At the r2SCAN+rVV10 level, monoclinic Al5BiP4 [Cc] shows a mean atomic volume of 22.2 Å³/atom.

At the HSE06 hybrid DFT level, orthorhombic Fe2GeO5 [Pnnm] shows a mean atomic volume of 12.4 Å³/atom.

According to r2SCAN+U, rhombohedral NiO6Os2 [R3] has a mean atomic volume of 11.0 Å³/atom.

At the r2SCAN meta-GGA level, cubic CaO4S [P2_13] shows a mean atomic volume of 16.1 Å³/atom. In experiments on CaO4S (Cmcm), the volume is 12.63 Å³/atom (diffraction).

According to r2SCAN meta-GGA, orthorhombic CsCuFe2Se4 [Pma2] has a mean atomic volume of 29.8 Å³/atom.

At the r2SCAN meta-GGA level, rhombohedral Al6Ge [R-3m] shows a mean atomic volume of 16.3 Å³/atom.

At the r2SCAN+rVV10 level, rhombohedral As13Rh3 [R-3] (treated as non-magnetic) shows a mean atomic volume of 20.0 Å³/atom.

According to r2SCAN+rVV10, monoclinic BiCGaO5 [P2_1/c] has a mean atomic volume of 11.4 Å³/atom.

According to r2SCAN+rVV10, rhombohedral As2S3Sc4 [R-3m] has a mean atomic volume of 21.2 Å³/atom.

According to r2SCAN meta-GGA, monoclinic B2Ga3Nb [Pm] has a mean atomic volume of 13.7 Å³/atom.

According to r2SCAN meta-GGA, monoclinic Ge3N5Y [P2_1/c] has a mean atomic volume of 12.8 Å³/atom.

According to r2SCAN meta-GGA, orthorhombic Co3In [Cmcm] has a mean atomic volume of 13.6 Å³/atom.

According to r2SCAN meta-GGA, tetragonal Bi2Co2Pd [I4/mmm] has a mean atomic volume of 19.0 Å³/atom.

At the r2SCAN meta-GGA level, La4Ni3O10 [I4/mmm] shows a mean atomic volume of 12.1 Å³/atom. As measured, La4Ni3O10 (Cmce) has a volume of 12.16 Å³/atom (diffraction).

According to r2SCAN+rVV10, triclinic AlAu6P3 [P-1] has a mean atomic volume of 18.2 Å³/atom.

At the r2SCAN meta-GGA level, monoclinic Ag2BGaO4 [Pc] shows a mean atomic volume of 11.3 Å³/atom.

According to r2SCAN meta-GGA, Th2ZnIn [Fm-3m] has a mean atomic volume of 27.2 Å³/atom.

According to r2SCAN meta-GGA, orthorhombic CaFeIn [Cmmm] has a mean atomic volume of 23.4 Å³/atom.

At the r2SCAN+rVV10 level, RbBC8 [P-62m] shows a mean atomic volume of 13.9 Å³/atom.

According to r2SCAN+rVV10, monoclinic Te4V5 [C2/m] has a mean atomic volume of 21.6 Å³/atom.

According to r2SCAN meta-GGA, triclinic CuW [P-1] has a mean atomic volume of 13.9 Å³/atom.

According to r2SCAN meta-GGA, stannite CdCu2Se4Sn [I-42m] has a mean atomic volume of 24.5 Å³/atom. In experiments on it, the volume is 24.26 Å³/atom (diffraction).

According to r2SCAN+rVV10, monoclinic CuO3Sn2 [P2_1] (treated as non-magnetic) has a mean atomic volume of 13.3 Å³/atom.

According to r2SCAN+rVV10, Zr2MoO7 [P21/c] has a mean atomic volume of 11.9 Å³/atom.